UAsTe (P4/nmm): theory against experiment

Lattice constant a: expt.: 4.167 Å (diffraction) | calculated: DFT (PBEsol) 4.072 Å
Volume: expt.: 25.36 Å³/atom (diffraction) | calculated: SevenNet-l3i5 (machine-learned potential) 25.13 Å³/atom; HISS 25.5 Å³/atom; hybrid DFT (HSE06) 25.34 Å³/atom; DFT (LDA) 23.34 Å³/atom; DFT (PBEsol) 23.89 Å³/atom; MS0 24.85 Å³/atom; PET-OMat-S (machine-learned potential) 25.23 Å³/atom; r2SCAN+rVV10 25.78 Å³/atom; DFT (r2SCAN) 26.23 Å³/atom; MACE-MPA-0 (machine-learned potential) 25.01 Å³/atom; AM05 23.66 Å³/atom; N12 24 Å³/atom; DFT (PBE) 25.4 Å³/atom; optB86b-vdW 24.76 Å³/atom
Lattice constant c: expt.: 8.764 Å (diffraction) | calculated: DFT (PBEsol) 8.632 Å